First-principles data

When Mg2RuH6 (space group Fm-3m) is calculated with r²SCAN+rVV10, the average volume per atom is 8 A^3/atom.

We ran r2SCAN on K3CaHP2O8 (space group C2/m) and found that its average volume per atom is 14 A^3/atom.

We ran r²SCAN+rVV10 on Rb2CoO3 (space group Cmcm) and found that its average volume per atom is 16 A^3/atom.

We ran HSE06+D3 on BeF<sub>4</sub>Pb (space group No. 164) and found that its average volume per atom is 14 A^3/atom. When BeF4Pb (Pnma) is measured, the volume is 12.91 Å³/atom (diffraction).

When Ge<sub>2</sub>Rh<sub>3</sub>V (space group No. 11) is calculated with r2SCAN, the average volume per atom is 14 A^3/atom.

When TlLuF4 (space group R-3m) is calculated with PBE, the average volume per atom is 17 A^3/atom.

We ran r2SCAN on Y4MgH6 (space group I4/mmm) and found that its average volume per atom is 15 A^3/atom.

When CuIn<sub>3</sub>Lu<sub>3</sub>Zn<sub>2</sub> (space group No. 189) is calculated with r2SCAN, the average volume per atom is 21 A^3/atom.